Simulation summary

Calculations on W2Mo5 in C2/m with EAM (force field) yield a shear modulus (VRH average) of 132.8 GPa, a VRH-averaged elastic modulus E of 346.7 GPa, a Hill-averaged Poisson ratio of 0.305, a polycrystalline P-wave velocity of 6.097 km/s, an isotropic aggregate VS of 3.228 km/s and a θD from the mean sound velocity of 428.3 K.
With HSE06@PBE, we obtain for the (110) surface of CsCl-type CsAu in Pm-3m (9.3 Å film) a VBM depth below vacuum of 4.03 eV. Experimentally, CsAu (Pm-3m) has an ionisation energy of 4 eV (photoemission threshold).
With MACE-MPA-0+D3(BJ) (machine-learned potential), we obtain for ScAlO3 in C2/m a mean atomic volume of 10.4 Å³/atom. Experiment gives ScAlO3 (Pnma) a volume of 9.30 Å³/atom (diffraction).
With PBE, we obtain for a neutral vacant Ga site (site 2 of 2) in InGa2AlO6 in Cm (30-atom cell) a total spin magnetic moment of the cell of 2.999 μ_B and a largest atomic spin magnetic moment of 0.633 μ_B.
Calculations on I incorporated on the Se sublattice (site 1 of 2) in 4Hb-TaSe2 in P6_3/mmc (1 in 24) with PBE+D3(BJ) yield a density of states within about 0.4 eV of the Fermi energy of 0.548 states/eV per atom.
Calculations on TiSiN2O in Cc with SevenNet-l3i5 (machine-learned potential) yield a shear modulus (VRH average) of 42.52 GPa, a VRH-averaged elastic modulus E of 113.7 GPa and a Hill-averaged Poisson ratio of 0.337.
Calculations on the ordered Sc0.6Al0.4N (010) surface in Immm (6.6 Å film) with PET-OMat-S+D3(BJ) (machine-learned potential) yield a surface energy of 1.57 J/m2.
With r2SCAN, we obtain for a 2D form of alpha-GeS (4 layers) an electron effective mass m* of 1.55 m₀.
With PBE0@PBE, we obtain for the GeSi2 (010) surface in C2/m (7.8 Å film, hydrogen-capped) a calculated smallest direct gap of 2.536 eV.
Calculations on a 2D form of SnSSe in C2/m (1 layer) with HSE06 yield a calculated smallest direct gap of 1.685 eV.
With rev-vdW-DF2, we obtain for a 2D form of ordered Sn0.5Ge0.5Se in P2_1/m (3 layers) (remark: doubtful) a VBM depth below vacuum of 4.47 eV.
With PET-OMat-S (machine-learned potential), we obtain for a neutral vacant Si site in ZrCuSiP in P4/nmm (32-atom cell, from the pure elements) a formation enthalpy of 2.05 eV.